At the rev-vdW-DF2 level, LiNSr in #131 shows a formation energy of -0.63 eV per atom.

According to r²SCAN, GaO4V in #82 has a highest zone-centre vibrational wavenumber excluding the longitudinal-optical (LO) shift of 983 cm^-1, an absolute Raman efficiency of the dominant line in the 120–400 cm⁻¹ window of 92.3 10⁻⁹ per cm and steradian, an area of the most intense Raman band in the 120–400 cm⁻¹ range as a percentage of the full-spectrum area of 28 % and a total Raman scattering efficiency in the 120–400 cm⁻¹ range (excluding LO modes) of 195.6 10⁻⁹ per cm and steradian.

At the r²SCAN's bands fitted to HSE06's (with spin-orbit coupling) level, Cl2CsKO8 in #166 shows an electronic band gap used (HSE06 hybrid functional, spin-orbit effects included) of 7.87 eV.

According to HSE06, GeO2 in #43 has a computed Eg of 5.52 eV. Experimentally, GeO2 (rutile, P42/mnm) has a band gap of 4.6 eV (single crystal, spectroscopic ellipsometry).

According to r²SCAN, scheelite-type BaO4W (element: O) has a mean screening shift of the O 1s core level of 1.67 eV.

At the at 0 K, r²SCAN level, AgAlSiTe4 in #82 shows a largest component of the clamped Pockels tensor of 5.93 pm/V, a maximum clamped n³r/ε (ε along the applied field) of 14.31 pm/V and a maximum clamped electro-optic figure of merit n³r of 145.4 pm/V.

At the r²SCAN level, CoGe3Ho in #107 shows a density ρ of 8.48 g/cm³, an energy relative to the most stable decomposition products of 39 meV atom⁻¹ and a total density of states (TDOS) at EF of 0.29 per eV per atom.

According to r²SCAN, Ba2Pd12As7 in P-3 has a current spin polarisation (positive for majority spin) of 0.00 %, a lowest Drude plasma frequency in any crystal direction of 2.20 eV, a maximum plasma frequency over all directions of 3.47 eV, a product of bulk resistivity and electron mean free path of 21.2 10⁻¹⁶ Ω m², a best-axis ρλ product of 13.5 10⁻¹⁶ Ω m² and a resistivity–mean free path product along the least favorable axis of 29.5 10⁻¹⁶ Ω m².

At the r²SCAN level, the (110) surface of V3Ga2N in P4132 shows a work function φ of 4.39 eV.

At the r²SCAN level, CsHoTe3Zn in #63 shows a bulk modulus B0 of 21 GPa.

According to r²SCAN, on the structure from HSEsol, Cd2ZnTe3 in Cc has an ε∞ (r2SCAN) of 7.61.

According to r²SCAN, Ag2CdSSiTe3 in #8 has a G of 15 GPa and a modulus of elasticity of 40 GPa.

At the r²SCAN level, chalcopyrite-type CuN2P shows an a-axis lattice thermal conductivity at 300 K (r2SCAN, phonon BTE) of 14.03 W m-1 K-1, a lattice contribution to the thermal conductivity along b at 300 K (Boltzmann transport, r2SCAN meta-GGA) of 14.03 W m-1 K-1, a c-axis phonon thermal conductivity κph at T = 300 K (Boltzmann transport equation, r²SCAN meta-GGA) of 17.11 W m-1 K-1, a mean free path above which phonons carry half of the heat at 300 K (Boltzmann transport, r²SCAN) of 317.2 nm, an average lattice thermal conductivity κL at 300 K without isotope scattering (Boltzmann transport equation, r2SCAN) of 15.11 W m-1 K-1 and a fractional four-phonon contribution to the inverse lifetime of heat-carrying phonons at 300 K from Boltzmann transport theory at the r2SCAN level of 18.3 %.

According to r²SCAN+rVV10, the (01-15) face of MoNb6Ru in #166 has a work function φ of 4.19 eV.

At the HSE06 level, ferroelectric Bi2O9SrTa2 shows a static k value of 72.3. When Bi2O9SrTa2 (Cmc21) is measured, the static permittivity is 180 (orthorhombic, ceramic, 298 K, approximate).

According to PBEsol, rutile-type O2Ru has a G of 97 GPa and a modulus of elasticity of 262 GPa.

According to r²SCAN, N2Sc3Sn in #194 has a G of 99 GPa and a modulus of elasticity of 240 GPa.

According to r²SCANh, Ag2HgSe3SnTe in #8 has a computed min. direct gap of 0.31 eV, a density ρ of 6.36 g/cm³ and an energy relative to the most stable decomposition products of 9 meV atom⁻¹.

At the the Boltzmann equation for a metal (r²SCAN, scaled by Ziman's formula, with PBEsol's spin-orbit correction) level, Ru4Sc3Ta in #229 (spin-orbit: if heavy) shows a ρph(77 K) from Ziman's formula (r2SCAN, with any SOC correction) of 0.59 μΩ-cm.

According to HSE06, Al4C2SSe in #82 has a computed min. direct gap of 2.29 eV and a bandgap calculated with spin–orbit coupling (SOC) of 2.25 eV.

According to HSE06, α-O8P2Sr3 has a computed min. direct gap of 7.57 eV, a density ρ of 4.49 g/cm³ and an energy relative to the most stable decomposition products of -27 meV atom⁻¹. In experiments on it, the density is 4.53 g/cm³ (trigonal).

At the HSE06 level, Ge2HgMgP4 in #82 shows a computed Eg of 1.83 eV.

At the r²SCAN level, Mn3Co4Si in I4/mmm shows a maximum local magnetic moment of 3.12 Bohr magnetons, a μ_0M_s of 1.69 T, a magnitude of the spin polarization at the Fermi level of 99 % and an energy change from FM to the most stable non-FM ordering of 106 meV per magnetic atom.

At the r²SCAN+rVV10 level, KS2Sm in #166 shows a G of 30 GPa and a modulus of elasticity of 75 GPa.